DFT results

Calculations on Sr2LaCu (P4mm) with PET-OMat-S (machine-learned potential) (remark: without LO-TO splitting) yield a highest phonon wavenumber at q = 0 (without LO–TO splitting) of 104 1/cm.
With SevenNet-l3i5+D3(BJ) (machine-learned potential), we obtain for Bi4Se3STe2 (Pm) a ΔHf of -0.3 eV per atom.
With r2SCAN, we obtain for LaLuCu2O2Se2 (P4mm) (-1.6% uniaxial deformation along [100]) a total (electronic + ionic) dielectric constant of 20.
Calculations on Hf2SiO (P6_3/mmc) with MS2 yield a calculated energy band gap of 0.0 eV.
With r2SCAN, we obtain for AgRbBi2S4 (C2) a directionally averaged hole effective mass (harmonic mean) of 0.770 m_0.
Calculations on trirutile-type MgBi2O6 (uniaxial strain ∥ [001]: +3%, transverse dimensions constant) with PBEsol yield a calculated energy band gap of 0.0 eV. In the lab, unstrained MgBi2O6 (P42/mnm) shows an optical gap of 1.61 eV (diffuse reflectance).
With HSE06, we obtain for Pd3Bi (Pmmn) an electronic DOS in a window of about ±0.2 eV centered on the Fermi energy of 0.373 states/eV per atom.
Calculations on MgS2O6 (R3) with HSE06+D3(BJ) yield an elastic stiffness coefficient c33 of 29.68 GPa, an elastic stiffness coefficient c44 of 2.98 GPa and a ν_VRH of 0.230.
Calculations on B20 NiSi ((001) in-plane biaxial strain of -3%) with PBEsol yield a V/N of 11 Å³/atom. Measurements on unstrained NiSi (Pnma) find a volume of 12.10 Å³/atom (diffraction).
With PBEsol, we obtain for CsMg4PAs2 (P4/mmm) a Debye temperature from elastic constants of 278.8 K.
With HSE06, we obtain for Ni2Co3Pd (P-6m2) a calculated energy band gap of 0.0 eV.
With PBEsol, we obtain for Rb2PtSe2 (Immm) a minimum optical phonon frequency ω_min at the Γ point (imaginary modes negative) of 53.97 1/cm, a mean high-frequency relative permittivity of 6.109 and a zero-frequency electronic refractive index (directional average) of 2.472.
With rMS-RPBEl, we obtain for Hf2VPt (Fm-3m) a net spin moment of 0.3 μ_B/atom.
Calculations on Na2CdHfSe2Te2 (Fmm2) with MACE-MPA-0 (machine-learned potential) yield a V/N of 36 Å³/atom.
With PBEsol, we obtain for SbB3As4 (P-4m2) a minimum optical phonon frequency ω_min at the Γ point (imaginary modes negative) of -30.69 1/cm.
With optPBE-vdW, we obtain for Y2C electride a V/N of 23 Å³/atom. In experiments on Y2C (R-3m), the volume is 22.71 Å³/atom (diffraction).